Calculated properties

Li4Cl3Br (R-3m), at 4 GPa by DFT (PBE) => volume 16 Å³/atom
EuSiN2 (P3m1) by SevenNet-l3i5 (machine-learned potential) => volume 14 Å³/atom
inverse perovskite PbCa3O by DFT-LDA => volume 21 Å³/atom; vs observed: volume 22.77 Å³/atom (diffraction)
SiGe (P63mc) by GFN1-xTB (tight binding) => volume 23 Å³/atom
LaYAl2O6 (I-42m), -3% uniaxial strain along [001] by DFT (PBEsol) => volume 10 Å³/atom
NiCoAl (F-43m), -2.25% biaxial strain in the (001) plane by DFT (PBE) => volume 14 Å³/atom
AgCu2Al3 (Fmm2) by PET-OMat-S (machine-learned potential) => volume 15 Å³/atom
TiSiC2 (R3m) by DFT (PBEsol) => volume 12 Å³/atom
AlGaN2 (R-3m), at 12 gigapascals by PET-OMat-S (machine-learned potential) => volume 9 Å³/atom
La8CoNi3O17 (C2) by PBE+U => volume 13 Å³/atom
AlGa2N2P (P3m1) by DFT (PBEsol) => volume 14 Å³/atom
ScGe2SbSe5 (P3m1) by rev-vdW-DF2 => volume 24 Å³/atom
BiAgO2 (P6_3/mmc) by DFT-LDA => volume 18 Å³/atom
SrTiO3 (R3m) by DFT (PBEsol) => volume 12 Å³/atom; vs observed: SrTiO3 (Pm-3m): volume 11.85 Å³/atom (diffraction)
GeSi5 (P3m1), biaxial ε∥ = +1.5%, (0001) plane by GFN1-xTB (tight binding) => volume 23 Å³/atom
HfZr2CN2 (P3m1), at 6 GPa by DFT (PBE) => volume 12 Å³/atom